DFT results

With DFT (r2SCAN), we obtain for GdSc2InO6 (P-3m1) (remark: doubtful: it includes the strain energy of another functional's geometry) a heat of formation of -3.16 eV/atom.

With DFT-PBEsol, we obtain for the PdCuSn2(010) surface (Pnnm) (thickness t = 10.6 Å) a specific surface energy of 1.07 J/m^2.

With PBE+D3(BJ), we obtain for TiSnS2Se2 (Pm) an electronic density of states at the Fermi level N(E_F) of 0.209 states/eV per atom, a Hill shear modulus of 18.15 GPa and an E_VRH of 46.07 GPa.

Calculations on ZrWN2 (P-6) with PET-MAD-S 1.6 (machine-learned potential) yield a C44 of 169.0 GPa, a frequency of the highest optical mode at Γ in the computed cell of 705.0 cm-1, a polycrystalline Poisson's ratio ν (Hill average) of 0.272, a longitudinal sound speed in the polycrystalline material of 6.731 km/s, a transverse elastic wave velocity in the polycrystal of 3.764 km/s and a Θ_D (elastic) of 548.4 K.

Calculations on an O-for-N substitution (O_N) (next to 3 Sb) in SbBN2 (P-3m1) (1 of 16 replaced) with DFT (LDA) (remark: doubtful) yield a net spin magnetisation per cell of 0.000 Bohr magnetons and a maximum local spin moment of 0.000 Bohr magnetons.

Calculations on the MnP-type platinum monogermanide(100) surface (thickness t = 8.7 Å) with DFT (LDA) yield a density of states within about 0.2 eV of the Fermi energy of 0.442 states/eV per atom.

Calculations on a neutral Th-on-Co antisite in ThCoSi3 (I4mm) (25-atom cell) with DFT (r2SCAN) yield a density of states within about 0.4 eV of the Fermi energy of 0.509 states/eV per atom.

With rev-vdW-DF2, we obtain for the (100) surface of WMo3 (C2/m) (13.3 Å film) a work function Φ of 4.96 eV.

With PBEsol+D3(BJ)+SOC, we obtain for the body-centered tetragonal indium metal(110) surface (thickness t = 13.5 Å) a density of states within about 0.2 eV of the Fermi energy of 0.510 states/eV per atom.

With DFT-PBE, we obtain for CoAl (R-3m) an atomic volume of 13.0 Å³ per atom.

With DFT-PBEsol, we obtain for a Cd-for-Al substitution (Cd_Al) (next to 12 Al) in CuAl3 (P4/mmm) (1 of 24 replaced) a substitution energy E_sub of 0.64 eV.

Calculations on LiFeAs (P4/nmm) with SevenNet-l3i5 (machine-learned potential) (remark: doubtful: it relaxed to a cell whose proportions differ from the given one's by over 8%) yield an atomic volume of 15.1 Å³ per atom. Measurements on it find a volume of 14.94 Å³/atom (100 K, diffraction).

Calculations on HfSi2GeO8 (P-1) with DFT-PBE yield a m_h* (harmonic average over directions) of 1.651 m0 and an alloy formation enthalpy from the C2/m parent compounds Hf3GeO8 and Si3GeO8 of 75.79 meV per atom.

Calculations on a neutral vacancy on the Se sublattice (V_Se) in a sheet of Ga2SeS (calculated in a cell of 36 atoms) with DFT (r2SCAN) (remark: doubtful) yield an ionization potential (IP) of 5.74 eV.

With DFT-PBE, we obtain for a Sn-for-Al substitution (Sn_Al) in sapphire (aluminum(III) oxide) (1 of 16 replaced) a substitution energy E_sub of 6.96 eV.

With HSE06@PBE, we obtain for an atomically thin sheet of InGaS2 (R3m) (2 layers thick) (remark: doubtful) an EA of 4.51 eV.

Calculations on a sheet of HfTiS2Se2 (P2/m) (1 layer) with DFT (LDA) yield a density of states within about 0.2 eV of the Fermi energy of 0.130 states/eV per atom.

With DFT (LDA), we obtain for a sheet of GeSSe (P3m1) (2 layers) a cleavage energy E_cl of 0.23 J/m^2.

With DFT-PBE, we obtain for the TaNbSe8(100) surface (P422) (thickness t = 18.0 Å) a ⟨d_NN⟩ of 2.594 angstrom, a z_max − z_min of the slab's atomic positions of 15.83 angstrom and a shortest interatomic distance d_min of 2.536 angstrom.

Calculations on elemental silicon with hybrid DFT (HSE06) yield a computed E_g of 1.21 eV. Experimentally, Si (Fd-3m) has a band gap of 1.12 eV (adamantine, 300 K).

Calculations on 2H-SiGe with PET-MAD-S 1.6 (machine-learned potential) yield an atomic volume of 21.4 Å³ per atom.

Calculations on an Al-for-Hg substitution (Al_Hg) in MgHgS2 (P-4m2) (1 of 8 replaced) with DFT-PBE yield a substitution energy E_sub of -1.41 eV.

Calculations on the TiSiGe(001) surface (P2/c) (thickness t = 4.2 Å) with revPBE yield a work function Φ of 3.47 eV.

Calculations on the (111) face of cubic diamond (carbon) (22.7 Å film with H-terminated surfaces) with PBE0@PBE yield a computed E_g^dir of 3.825 eV. As measured, bulk C (diamond, Fd-3m) has a smallest direct gap of 7.3 eV (298 K).